Calculations on BiAlO2Te (I4mm) with SevenNet-l3i5 (machine-learned potential) (remark: without LO-TO splitting) yield a highest-frequency Γ mode without LO–TO splitting of 564 cm-1.
Calculations on FePO4 (Cmcm) (spins ferromagnetic) with rSCAN yield a maximum atom-resolved spin moment of 4.182 Bohr magnetons. Experimentally, FePO4 (Pnma) has an ordered moment of 4.15 μB (for Fe, at 2 K, by neutron diffraction, on a powder).
Calculations on tetragonal Na$_2$NiCl$_4$ (I4$_1$/amd) ((001)-layered antiferromagnetic order) with r²SCAN yield a magnetic moment per atom of 0.00 μ_B/atom.
Calculations on zinc-blende AlP (F-43m) with PBE+D3(BJ) yield a calculated band gap E$_g$ of 1.59 eV. In the lab, it shows a band gap of 2.43 eV (zinc blende, 298 K).
Calculations on trigonal VSn$_4$S$_9$Se (P3m1) (-1.2% isotropic strain within the (0001) plane) with PBE+D3(BJ) yield an electronic DOS in a window of about ±0.4 eV centered on the Fermi energy of 0.172 states/eV per atom, a spin polarisation of the electronic states near the Fermi level of 76.85 %, a maximum atom-resolved spin moment of 1.189 Bohr magnetons, a strain energy per atom of 2.879 meV/atom and a mean biaxial stress (tension positive) of -1.831 GPa.
Calculations on orthorhombic ordered BaZr$_{0.5}$Ti$_{0.5}$O$_3$ (Pmm2) (uniaxial strain ε = +0.8% along [100]) with GGA-PBEsol yield a longest O–neighbour distance in the first coordination sphere of 2.116 Å and a mean ε$_{trans}$ of -0.193 %.
Calculations on 6H-SiC (P6$_3$mc) (+3% isotropic strain within the (0001) plane) with MEAM (force field) yield an atomic volume of 10.9 Å3/atom. When unstrained SiC (6-layer polytype, P63mc) is measured, the volume is 10.36 Å³/atom (diffraction).
Calculations on hexagonal Mn$_2$AuNiSb$_2$ (P-62m) with PET-OMat-S (machine-learned potential) (remark: without LO-TO splitting) yield a highest-frequency Γ mode without LO–TO splitting of 231 cm-1.
Calculations on SnGe (P63mc) with r²SCAN yield a formation energy from the elements of 0.05 eV/atom.
Calculations on monoclinic CuCrO$_2$ (C2/m) (+0.5% isotropic strain within the (001) plane) with GGA-PBEsol yield a longest Cr–neighbour distance in the first coordination sphere of 1.976 Å and a strain component in the direction normal to (001) of -0.309 %.
Calculations on orthorhombic SiS$_2$ (Ibam) with PBE+D3(BJ) yield a total (electronic + ionic) dielectric constant of 5.5.
With r²SCAN, we obtain for beta-Nb$_2$N an electronic DOS in a window of about ±0.2 eV centered on the Fermi energy of 0.363 states/eV per atom.
Calculations on TiMo (Pm-3m) with optB88-vdW yield an atomic volume of 15.7 Å3/atom.
Calculations on orthorhombic TiNbVN$_3$ (Imm2) with r²SCAN yield an atomic volume of 9.7 Å3/atom.
With r²SCAN, we obtain for triclinic Ca$_4$HfN$_4$ (P-1) (+2% biaxial strain in (100), no Poisson relaxation) an electron effective mass of 0.41 m0.
With GGA-PBEsol, we obtain for a nanosheet of TiMoTe$_4$ an electronic DOS in a window of about ±0.2 eV centered on the Fermi energy of 0.651 states/eV per atom.